[r²SCAN] V9InSn2(001) surface (P42/mmc, tetragonal): work function = 4.0 eV
[r²SCAN] Nb2MoZn6 (I4/mmm, tetragonal): density = 8.38 g/cm³, energy above competing phases = 139 meV/atom, cohesive energy = 3.08 eV/atom, states at Fermi level = 0.31 per eV per atom
[r²SCAN] K3SrNb2Mo2O12 (Fdd2): largest atomic moment = 0.50 μB, magnetisation = 0.00 T, size of the spin polarisation at Fermi level = 0.00 %, lead of parallel spins over the best other order = -14 meV per magnetic atom
[r²SCAN] Gd3Al5O12 (P-3m1): bulk modulus = 192 GPa
[r2SCAN+U] CuFeSc2O6 (Cm, monoclinic): magnetic moment = 0.0 μB per atom
[r2SCAN+rVV10] ZrNbFe4(111) surface (F-43m, cubic): surface energy = 2.8 J/m²
[r²SCAN] CuHgFeS3 (C2, monoclinic): largest altermagnetic splitting = 0.19 eV, mean altermagnetic splitting = 0.038 eV, lead of the best altermagnetic order over the best other = 7.7 meV per magnetic atom
[r²SCAN] Pt3HgCd2 (Cmmm, orthorhombic): density = 16.26 g/cm³, energy above competing phases = 28 meV/atom, cohesive energy = 3.56 eV/atom, states at Fermi level = 0.26 per eV per atom
[r2SCAN+D4] GaSbPo2(10-14) surface (R-3m, rhombohedral): work function = 4.1 eV
[r²SCAN] silver aluminum oxide(21-30) surface (P63/mmc, hexagonal): surface energy = 1.3 J/m²
[HSE06] Al2SiO5 (C2/m, monoclinic): calculated least direct gap = 7.30 eV; vs experiment: Al2SiO5 (Pnma): band gap = 9.1 eV (single crystal, XPS valence edge plus core-level electron energy loss onset)
[r²SCAN] Nb4V12BeSiB8(001) surface (P4/mcc, tetragonal): work function = 4.7 eV